crystal  space group  method  V/N [Å^3/atom]  experiment
CuCoCr4S8  F-43m  r2SCAN  17.1  -
HfRhPtZn  I-4m2  r2SCAN  15.5  -
Cr4MgS8  R3m  r2SCAN  18.3  -
Ba4Bi4Ge  P42/nmc  r²SCAN+rVV10  41.3  -
GeNa4P4Sr2  Cc  r²SCAN+rVV10  24.7  -
F5H2Hg  P1  r²SCAN+rVV10  11.7  -
In3LaY  Cmcm  r2SCAN  28.1  -
La2RhSi3  P6/mmm  r2SCAN  21.7  -
Cu6LaY2  P6/mmm  r2SCAN  18.9  -
Bi2K3O12P3  C2/c  r2SCAN  14.2  volume 14.39 Å³/atom (293 K, diffraction)
C5N3Ti16  Cm  r2SCAN  12.9  -
NpPb2Rb3Te6  C2/m  r²SCAN+rVV10  38.6  -
AgCl3Pd  C2/m  r²SCAN+rVV10  22.1  -
InMg3Ni  Pmma  r2SCAN  19.2  -
Cr4GaLiO8  F-43m  r²SCAN+U  10.1  -
KPtO2  Cmcm  r2SCAN  19.3  -